Simulation summary

beta-CdH₂O₂, ultrathin sheet, 3-layer stack; HSE06@PBE; calculated bandgap energy: 3.51 eV; vs experiment: CdH2O2 (P-3m1): band gap = 4.45 eV (nanostructure, 40 nm, optical absorption)
hexagonal TaSnS₂ (tantalum tin sulfide) (P6₃/mmc), (112̄0) facet, 6.6 Å slab; r²SCAN+rVV10; calculated bandgap energy: 0.00 eV; vs experiment: bulk TaSnS2 (P63/mmc): band gap = 0 eV (a metal, no gap)
orthorhombic Zn₃Cd₂S₄Te (Imm2); AM05 (remark: doubtful: the pseudopotential, basis or grid may have caused an error); calculated bandgap energy: 0.19 eV
InAs (indium arsenide), (110) thin film, roughly 9 Å in thickness, outermost As sites occupied by Sb; HSE06@PBE; calculated bandgap energy: 1.14 eV
rhombohedral YInTeSe (R3m), (112̄0) facet, 6.3 Å slab; AM05; calculated bandgap energy: 1.13 eV
trigonal InGaNAs (P3m1), (112̄0) facet, 5.6 Å slab; GGA-PBE; calculated bandgap energy: 0.24 eV
orthorhombic In₄Ga₄As₃P₅ (Amm2); PBE+D3; calculated bandgap energy: 0.57 eV
FeCo2, (001) film, about 8 Å thick ({0001} on the underlying hexagonal axes), with Ru for the outermost Fe; WC; calculated bandgap energy: 0.00 eV
orthorhombic Ti₂TaVSi₄ (titanium tantalum vanadium silicide) (Pmm2); r²SCAN+SOC; calculated bandgap energy: 0.00 eV
tetragonal La-Pd-Ru-Sn compound LaPdRuSn₂ (I4̄m2); GGA-PBE; calculated bandgap energy: 0.00 eV
orthorhombic Na₂MgCl₄ (sodium magnesium chloride) (Pbam), (100) facet, 13.7 Å slab; GGA-PBEsol; calculated bandgap energy: 3.98 eV
cubic LiMgAs (lithium magnesium arsenide) (F4̄3m), (110) facet, 6.6 Å slab; HSE06@PBE; calculated bandgap energy: 1.88 eV
Ga5P2As3 (Cm), (010) surface, 3.9 Å film; revPBE; calculated bandgap energy: 1.77 eV; vs experiment: bulk GaAs0.6P0.4 (alloy, F-43m): band gap = 1.91 eV (300 K)
hexagonal ordered In₀.₅Ga₀.₅Se (P6₃mc), ultrathin sheet, 2-layer stack; HSE06@PBE; calculated bandgap energy: 1.68 eV
cubic TiTe₂ (titanium telluride) (Fd3̄m), (001) facet, 5.4 Å slab; GGA-PBEsol; calculated bandgap energy: 0.00 eV; vs experiment: bulk TiTe2 (P-3m1): band gap = 0 eV (metallic, no gap)
tetragonal ordered In₀.₄Al₀.₆As (I4̄m2), (100) facet, 6.2 Å slab; GGA-PBEsol (remark: doubtful: the gap is so narrow that the bands may be crossed or inverted); calculated bandgap energy: 0.10 eV
monoclinic In₂Al₂S₅O (C2), (100) facet, 18.1 Å slab; r²SCAN; calculated bandgap energy: 1.32 eV
rhombohedral InGaSSe (R3m), ultrathin sheet, thickness 1 layer; r²SCAN+D3(BJ); calculated bandgap energy: 2.34 eV
rhombohedral CrSiTe₃ (R3̄), ultrathin sheet, thickness 1 layer; HSE; calculated bandgap energy: 1.03 eV; vs experiment: bulk CrSiTe3 (layered rhombohedral R-3): band gap = 0.4 eV (single crystal, 300 K, UV-visible absorption)
rock-salt CdS (Fm-3m), (110) surface, 13.3 Å film; HSE; calculated bandgap energy: 0.70 eV; vs experiment: bulk CdS (wurtzite, P63mc): band gap = 2.45 eV (direct)
orthorhombic CdSb (cadmium antimonide) (Pbca), (001) facet, 4.3 Å slab; WC; calculated bandgap energy: 1.14 eV; vs experiment: bulk CdSb (Pbca): band gap = 0.5 eV
AlSb (aluminum antimonide), (110) facet, 4.4 Å slab; SCAN; calculated bandgap energy: 1.62 eV; vs experiment: bulk AlSb (F-43m): band gap = 1.6 eV (300 K)
GaAlAs2 (P3m1), (11-20) surface, 4.0 Å film; r²SCAN+D4; calculated bandgap energy: 2.21 eV
orthorhombic Ta₂NiS₅ (tantalum nickel sulfide) (Cmcm), ultrathin sheet, thickness 1 layer; r²SCAN; calculated bandgap energy: 0.00 eV; vs experiment: bulk Ta2NiS5 (Cmcm): band gap = 0.3 eV (single crystal, 15 K, electronic Raman scattering)
monoclinic In₄AsPSb₂ (Pm); GGA-PBE; calculated bandgap energy: 0.00 eV
rhombohedral Mg₂LaTaO₆ (magnesium lanthanum tantalum oxide) (R3̄), (112̄0) facet, 11.1 Å slab; RPBE; calculated bandgap energy: 3.93 eV
rhombohedral perovskite LaAlO₃; r²SCAN; calculated bandgap energy: 4.57 eV; vs experiment: band gap = 5.6 eV (perovskite)
monoclinic ordered Ge₀.₅Si₀.₅O₂ (P2₁/c), (010) facet, 8.6 Å slab; vdW-DF-cx; calculated bandgap energy: 3.06 eV
WC (Fm-3m); DFT-LDA; calculated bandgap energy: 0.00 eV; vs experiment: band gap = 0 eV (cubic, a metal, no gap)
WGeSi, (110) thin film, roughly 9 Å in thickness, outermost Ge sites occupied by Sn; GGA-PBEsol; calculated bandgap energy: 0.00 eV
α-MoO3 (Pnma), sheet, 2 layers; DFT-LDA; calculated bandgap energy: 1.64 eV; vs experiment: bulk MoO3 (orthorhombic alpha-MoO3, Pnma): band gap = 3.2 eV
hexagonal Co-Fe compound CoFe (P6̄m2), (112̄0) facet, 4.9 Å slab; GGA-PBE (remark: doubtful); calculated bandgap energy: 0.00 eV; vs experiment: bulk CoFe (phase not stated): band gap = 0 eV (metallic, no gap)